Calculated properties

Fe2CoPd (P-6m2) | EAM (force field) (remark: without LO-TO splitting) | highest-frequency Γ mode without LO–TO splitting 279 cm⁻¹
Ge1 S4 Sb2 (#119) | r2SCAN | density 4.588 g/cm3 | mean nearest-neighbor separation 2.699 angstrom | a-axis length 5.455 angstrom | c 10.81 angstrom | average distance from the S site to its first coordination shell 2.719 angstrom
La1 Lu1 O8 V2 (#119) | PET-MAD-S 1.6 (machine-learned potential) | lowest optical phonon frequency at Γ (imaginary shown as negative) 51.79 cm⁻¹
SnGe3Si2N8 (Pm) | HSE06@PBE | computed electronic band gap 3.61 eV
Sb2 Se2 Sn1 Te2 (#166), under biaxial strain of -1.6% in the (0001) plane | SCAN | density of states N(E) averaged over approximately EF ± 0.2 eV 0.243 states/eV per atom
ScTiBiAlO6 (R3), +0.8% biaxial strain in the (0001) plane | PBEsol | density of states N(E) averaged over approximately EF ± 0.2 eV 0.268 states/eV per atom | DOS spin polarization near EF 14.31 % | maximum site-projected spin moment 0.196 Bohr magnetons | E_strained − E_unstrained 1.236 meV/atom | average in-plane stress (σxx + σyy)/2 (tensile > 0) 2.578 GPa
sulvanite-type Cu₃TaSe₄, -1% [111] uniaxial strain | PBE (remark: doubtful) | average transverse strain 0.412 %
rock-salt CaS (Fm-3m) | PET-MAD-S 1.6+D3(BJ) (machine-learned potential) | volume 22.8 Å³ per atom; vs expt.: volume 23.03 Å³/atom (diffraction)